First-principles data

We ran r2SCAN on cubic LaPbAlNbO6 (space group No. 216) ((111) biaxial strain, ε = +2%) and found that its calculated band gap is 0.00 eV. In the lab, SrCl2 (Fm-3m) shows a volume of 28.23 Å³/atom (diffraction). When fluorite-type SrCl2 (space group Fm-3m) is calculated with r²SCAN+D3(BJ), the volume is 28.0 Å³ per atom. When rhombohedral Li5CrFe4O10 (space group No. 166) is calculated with PBE+U, the net moment is 0.15 μB per atom. When orthorhombic CaTaNb2O6 (space group No. 38) ((100) biaxial strain, ε = -3%) is calculated with PBEsol, the volume is 11.9 Å³ per atom. When Pb2ZrTiO6 (space group P4/mmm) is calculated with r2SCAN, the calculated band gap is 1.98 eV. We ran PBEsol on a sheet of GeBi2Te4 and found that its electron affinity is 4.35 eV. When rhombohedral FeCrO3 (space group No. 155) is calculated with r2SCAN, the largest spin moment on one atom is 3.994 μB. We ran PBE on monoclinic ZnCdSn4O6 (space group No. 8) (under biaxial strain of +1.5% in the (010) plane, other dimensions fixed) and found that its mean distance to the nearest neighbour is 2.161 Å, its shortest distance from O to its first shell of neighbours is 2.089 Å and its longest distance from O to its first shell of neighbours is 2.346 Å. We ran PW91 on trigonal ZrTi2N3 (space group No. 164) (P = 2.5 GPa) and found that its density of states within about 0.2 eV of the Fermi level is 0.356 states/eV per atom. When orthorhombic Hf3N2O3 (space group No. 63) (under uniaxial strain of +2.25% in the [001] direction) is calculated with rev-vdW-DF2, the mean electron mass is 0.90 electron masses. We ran r2SCAN on CdZnGa4O8 (space group F-43m) and found that its calculated band gap is 2.60 eV. When hexagonal WSSe (space group No. 187) (P-6m2 configuration, 0% heteroatomic pairs) is calculated with GFN1-xTB (tight binding), the volume is 17.9 Å³ per atom. When a sheet of ZrS2 is calculated with HSEsol, the ionization potential is 7.05 eV. We ran PET-OMat-S (machine-learned potential) on monoclinic Pb3S2Se (space group No. 12) (shear strain of +4.5% between the [001] and [010] directions) and found that its energy relative to the unstrained cell is 2.625 meV/atom and its shear stress is 0.682 GPa. We ran optB86b-vdW on GaGe2InTe5 (space group P3m1) (on the lattice of ScGe2InTe5) and found that its density of states within about 0.2 eV of the Fermi level is 0.336 states/eV per atom. When monoclinic SnSi2O6 (space group No. 5) is calculated with PBE, the volume is 14.9 Å³ per atom. When rhombohedral GaAlS3 (space group No. 148) is calculated with r2SCAN, the calculated smallest direct gap is 2.117 eV. In the lab, NaS2 (I-42d) shows a volume of 22.62 Å³/atom (diffraction). When NaS2 (space group P63/mmc) is calculated with RPBE+D3, the volume is 20.3 Å³ per atom. When a sheet of WSeTe (+2.4% biaxial strain in its plane) is calculated with HSE06@PBE, the calculated smallest direct gap is 1.422 eV. When rhombohedral Ta2Nb3C5 (space group No. 166) is calculated with AM05, the density of states within about 0.2 eV of the Fermi level is 0.370 states/eV per atom. When RbLaPb2O6 (space group P4/mmm) is calculated with MACE-MPA-0 (machine-learned potential), the shear modulus (Hill average) is 55.05 GPa, the Young's modulus (Hill average) is 141.2 GPa, the elastic constant C11 is 197.8 GPa, the elastic constant C12 is 59.08 GPa, the elastic constant C13 is 62.97 GPa and the elastic constant C33 is 208.2 GPa. As measured, unstrained Ni (Fm-3m) has a saturation moment per atom of 0.6 μB (bulk value). We ran PBE on Ni (space group Fm-3m) (+0.8% uniaxial strain along [001]) and found that its net moment is 0.64 μB per atom. When trigonal selenium (space group No. 154) (under uniaxial strain of -0.75% in the [11-20] direction) is calculated with LDA (remark: doubtful: it relaxed to a cell whose proportions differ from the given one's by over 8%), the energy relative to the unstrained cell is 0.157 meV/atom and the uniaxial stress, positive in tension is -0.288 GPa. As measured, Cu2NiSnS4 (phase not stated) has an optical gap of 1.35 eV (direct, Cu-rich and Ni-poor film, Tauc plot). We ran PBEsol on tetragonal copper nickel tin sulfide (Cu2NiSnS4) (space group No. 82) (under biaxial strain of -2.25% in the (001) plane, other dimensions fixed) and found that its calculated band gap is 0.00 eV.